DFT (LDA) gives ErHBr2 (P63/mmc, #194) an electronic density of states near the Fermi level (within about 0.2 eV) of 2.750 states/eV per atom, an electron spin polarization in an energy window around E_F of -96.06 % and a largest atomic spin magnetic moment of 2.735 μB.
DFT-r2SCAN predicts that Na7TaO6 (R3, #146) has a mass density of 4.020 g/cc, an average nearest-neighbour interatomic distance of 2.148 Å, a lattice constant a of 6.393 Å, a unit-cell parameter c of 15.33 Å and a mean first-shell distance at the Na site of 2.312 Å.
optB88-vdW predicts that ordered Sn0.5Si0.5S2 (I-4, #82) (remark: doubtful: it relaxed to a cell whose proportions differ from the given one's by over 8%) has a volume of 25 Å^3/atom.
PET-MAD-S 1.6 (machine-learned potential) predicts that La3ZnCd2 (P4/mmm, #123) has a B_0 of 45 GPa.
GAM predicts that KAg3SnSe4 (P-43m, #215) (remark: without LO-TO splitting) has a highest Γ-point phonon frequency of 216 cm⁻¹.
BEEF-vdW predicts that BNbO4 (F-43m, #216) has a volume of 19 Å^3/atom. When BNbO4 (I41/amd) is measured, the volume is 8.81 Å³/atom (diffraction).
DFT-PBEsol gives Rh2CuPb (Fm-3m) a volume of 15 Å^3/atom.
DFT-PBEsol predicts that Sc2GaN3 (I4/mmm) (-1% biaxial strain in the (001) plane) has a volume of 11 Å^3/atom.
rMGGAC predicts that Z-phase TaCrN (-0.75% (001) biaxial strain) has an electronic density of states near the Fermi level (within about 0.2 eV) of 0.339 states/eV per atom.
DFT-HSE06 predicts that Fr2WOCl5 (I4mm) has a B_0 of 9 GPa.
GW (G0W0@HSE06) gives RbBaAs (P63/mmc, #194) (at the lattice parameters of KBaAs) a calculated smallest direct gap of 1.759 eV.
DFT-r2SCAN gives CrAl3 (I4/mmm) a net spin moment of 0.0 Bohr magnetons per atom.